| compound | symmetry | method | remark | ratio of bulk to shear moduli (K/G) | longitudinal sound velocity vL [km/s] | transverse acoustic velocity [km/s] | average speed of sound [km/s] | θ_Debye [K] | κL,min [W/(m·K)] | expt. |
|---|---|---|---|---|---|---|---|---|---|---|
| CaFe2Si4O12 | C2 | r2SCAN+U | - | 1.76 | 7.75 | 4.41 | 4.90 | 649 | 1.8 | - |
| YRhPd₄ | Cmmm | r2SCAN | metallic, and in good metals electrons carry most of the heat | 2.55 | 4.98 | 2.53 | 2.84 | 326 | 0.83 | - |
| RbPbIO₆ | P6₃22 | r2SCAN | - | 2.31 | 3.72 | 1.95 | 2.18 | 248 | 0.62 | - |
| Hf₄IrAu | P4/mmm | r2SCAN | metallic, and in good metals electrons carry most of the heat | 2.48 | 3.93 | 2.01 | 2.25 | 249 | 0.61 | - |
| Ho₃Co₂Ge₃ | Cmcm | r2SCAN | metallic, and in good metals electrons carry most of the heat | 1.50 | 4.58 | 2.72 | 3.01 | 338 | 0.79 | - |
| Gd₃Y₅O₁₂ | P1 | r2SCAN | - | 2.32 | 6.17 | 3.23 | 3.61 | 434 | 1.1 | - |
| Mn₃(P₂O₇)₂ | P-1 | r2SCAN+U | - | 1.48 | 4.66 | 2.78 | 3.07 | 388 | 1.0 | - |
| silicon diselenide | I-42d | r2SCAN+rVV10 | - | 1.52 | 3.59 | 2.13 | 2.36 | 238 | 0.50 | - |
| BaCu2Si2 | Cmcm | r2SCAN | metallic, and in good metals electrons carry most of the heat | 2.49 | 4.19 | 2.14 | 2.40 | 260 | 0.62 | - |
| Mg7Ag2 | P-3m1 | r2SCAN | metallic, and in good metals electrons carry most of the heat | 2.30 | 4.70 | 2.46 | 2.76 | 301 | 0.72 | - |
| YbMnSb2 | P4/nmm | r2SCAN | metallic, and in good metals electrons carry most of the heat | 1.38 | 3.38 | 2.05 | 2.26 | 231 | 0.49 | Debye temperature = 204 K (tetragonal layered, single crystal, calorimetric, low-temperature specific heat in 9 T) |
| AuCu3-type uranium trialuminide | - | r2SCAN | metallic, and in good metals electrons carry most of the heat | 1.28 | 5.17 | 3.20 | 3.53 | 389 | 0.88 | Debye temperature = 378 K (calorimetric, compacted powder, from low-temperature T^3 term, adiabatic calorimetry) |
| SrCuZnAl | R3m | r2SCAN | metallic, and in good metals electrons carry most of the heat | 1.76 | 4.57 | 2.59 | 2.88 | 306 | 0.69 | - |
| Cs₂PbTa₆Cl₁₈ | R-3 | r2SCAN | - | 1.79 | 2.69 | 1.52 | 1.69 | 171 | 0.37 | - |
| CrAl₆ | Cmcm | r2SCAN | metallic, and in good metals electrons carry most of the heat | 1.65 | 7.18 | 4.15 | 4.61 | 548 | 1.4 | - |
| MnHf3Se8 | R-3m | r2SCAN+rVV10 | metallic, and in good metals electrons carry most of the heat | 1.96 | 2.85 | 1.57 | 1.75 | 179 | 0.39 | - |
| CsSi | P-43n | r2SCAN | - | 2.35 | 2.49 | 1.30 | 1.45 | 127 | 0.24 | - |
| Y₂ZnS₄ thiospinel | - | r2SCAN | - | 2.24 | 5.54 | 2.93 | 3.28 | 340 | 0.77 | - |
| MoAs2O7 | P21/c | r2SCAN+U+rVV10 | - | 1.63 | 3.60 | 2.09 | 2.32 | 287 | 0.75 | - |
| Zr₆Ti₁₂O | R-3m | r2SCAN | metallic, and in good metals electrons carry most of the heat | 2.53 | 5.61 | 2.85 | 3.20 | 360 | 0.90 | - |
| Zr₄AuZn₅ | C2/m | r2SCAN | metallic, and in good metals electrons carry most of the heat | 2.24 | 4.76 | 2.52 | 2.82 | 321 | 0.80 | - |
| La₃In₅S₁₂ | Ia-3d | r2SCAN+rVV10 | - | 2.81 | 4.77 | 2.34 | 2.63 | 268 | 0.62 | - |
| Sr2PdPt4Ge3 | P-4m2 | r2SCAN | metallic, and in good metals electrons carry most of the heat | 6.99 | 3.53 | 1.22 | 1.39 | 153 | 0.46 | - |
| YSc₅Sb₆ | C2/m | r2SCAN+rVV10 | metallic, and in good metals electrons carry most of the heat | 1.72 | 4.75 | 2.72 | 3.02 | 304 | 0.65 | - |
| Ba₄IrCuZn₂ | P-6m2 | r2SCAN+rVV10 | metallic, and in good metals electrons carry most of the heat | 3.34 | 2.28 | 1.05 | 1.19 | 107 | 0.22 | - |
| Ti6CoBi2 | P-62m | r2SCAN | metallic, and in good metals electrons carry most of the heat | 1.94 | 4.83 | 2.67 | 2.97 | 336 | 0.81 | - |
| FePt₆Zn | P4/mmm | r2SCAN | metallic, and in good metals electrons carry most of the heat | 2.89 | 4.40 | 2.14 | 2.40 | 292 | 0.80 | - |
| La2InGa | P4/mmm | r2SCAN | metallic, and in good metals electrons carry most of the heat | 2.19 | 3.59 | 1.91 | 2.14 | 207 | 0.44 | - |
| BaCa5Mg4 | P4/mmm | r2SCAN | metallic, and in good metals electrons carry most of the heat | 1.57 | 4.38 | 2.57 | 2.85 | 258 | 0.49 | - |
| Cu2GaAlSe4 | I-42m | r2SCAN | - | 2.29 | 4.68 | 2.46 | 2.75 | 294 | 0.69 | - |
| La3BiS2 | P-3m1 | r2SCAN+rVV10 | metallic, and in good metals electrons carry most of the heat | 1.87 | 4.33 | 2.42 | 2.69 | 262 | 0.55 | - |
| V₄SiC₂As | P-6m2 | r2SCAN | metallic, and in good metals electrons carry most of the heat | 1.90 | 7.83 | 4.36 | 4.85 | 640 | 1.8 | - |